Calculated properties

Crystal, Symmetry, System, Theory, Remark, Result, measured
Pt3Pd, I4/mmm, "+3% biaxial strain in the (001) plane, other dimensions held", hybrid DFT (HSE06), -, lowest Γ-point phonon frequency excluding acoustic modes (imaginary reported as negative) -26.87 cm^-1, -
magnesium zinc selenide MgZn2Se3, #157, -, hybrid DFT (HSE06), -, computed smallest valence-to-conduction band gap at the same k-point 2.698 eV, -
titanium platinum selenide TiPt2Se6, #164, at 4 GPa, r2SCAN+D3(BJ), without LO-TO splitting, highest phonon wavenumber at q = 0 (without LO–TO splitting) 309 cm^-1, -
Sn4Ge3Si3, Imm2, -, DFT (r2SCAN), doubtful: the gap is so narrow that the bands may be crossed or inverted, computed smallest valence-to-conduction band gap at the same k-point 0.038 eV, -
pyrite-type GeN2, -, +1.5% biaxial strain in the (001) plane, AM05, -, computed smallest valence-to-conduction band gap at the same k-point 2.466 eV, -
CuAu-type InCuS2, -, -1.5% biaxial strain in the (110) plane, LC-ωPBE, -, computed E_gap 6.17 eV, "unstrained InCuS2 (chalcopyrite, I-42d): band gap 1.53 eV"
BaIrRhO6, P312, -, DFT (r2SCAN), -, mean atomic volume 14.9 Å^3/atom, -
Pb2SnMgSe4, Pm, -, MACE-MPA-0 (machine-learned potential), without LO-TO splitting, highest phonon wavenumber at q = 0 (without LO–TO splitting) 267 cm^-1, -
cadmium mercury zinc telluride Cd2HgZn3Te6, #156, -, DFT (PBEsol), -, Θ_D (elastic) 179.6 K, -
CClN, Pmmn, at 6 GPa, PET-OMAD-S+D3(BJ) (machine-learned potential), -, mean atomic volume 14.0 Å^3/atom, CClN (Pmmn) at ambient pressure: volume 21.63 Å³/atom (diffraction)
ordered Ti0.25Hf0.25Zr0.5, #123, -, HISS+SOC, -, mean atomic volume 22.0 Å^3/atom, -
Co2Ni2GePb, #99, -, DFT (r2SCAN), -, E_form 0.26 eV/atom, -